Computed values

Within r2SCAN+rVV10, tetragonal Ti2WIn (space group P4/mmm) is found to have a volume of 17 Å³ per atom. Within AM05, HfTi2Ag2NiAl3 (space group Amm2) is found to have a ΔE_f of -0.3 eV/atom. InGa2N2As (space group Imm2) (-1.5% biaxial strain in the (001) plane) was studied in DFT-r2SCAN, where its distance from As to its farthest first-shell neighbor equals 2.556 Å and its lattice strain Δd/d_0 of the (001) planes equals 1.945 %. orthorhombic Ge3Se4 (space group Pbam) was studied in optB88-vdW (remark: doubtful: it includes the strain energy of another functional's geometry), where its ΔE_f equals -0.1 eV/atom. tetragonal Ti2Se (space group P4/nmm) was studied in DFT (LDA) (remark: doubtful: it relaxed to a cell whose proportions differ from the given one's by over 8%), where its volume equals 17 Å³ per atom. Measurements on Ti2Se (Pnnm) find a volume of 16.46 Å³/atom (diffraction). Within DFT-PBEsol, trigonal B3N2As (space group P3m1) (at 2 GPa) is found to have a ρ × λ parallel to the c axis of 24.92 10⁻¹⁶ Ω m². Within PBEsol+D3, tetragonal Zn4SSeTe2 (space group P-42m) is found to have a calculated energy band gap of 1.1 eV. Within MACE-MPA-0 (machine-learned potential), orthorhombic Ba2SrO3 (space group Cmcm) is found to have an incompressibility of 67 GPa. tetragonal MgY2ScN (space group P4/mmm) was studied in PET-OMAD-S (machine-learned potential), where its Hill shear modulus equals 55.98 GPa, its VRH Young's modulus equals 136.4 GPa, its C11 equals 141.0 GPa, its C12 equals 36.92 GPa, its C13 equals 54.14 GPa and its C33 equals 160.0 GPa. tetragonal Ca4S3Se (space group P4/mmm) (at 1 GPa) was studied in WC, where its volume equals 23 Å³ per atom. orthorhombic CoPtSi2 (space group Pmc2_1) was studied in PET-OMat-S (machine-learned potential), where its ΔE_f equals -0.6 eV/atom. Within evGW0@r2SCAN, gamma-InSe (space group R3m) (at 4.5 GPa) is found to have a calculated energy band gap of 1.5 eV. As measured, InSe (layered bulk crystal, polytype not specified, R3m) at ambient pressure has a band gap of 1.35 eV (optical transmission).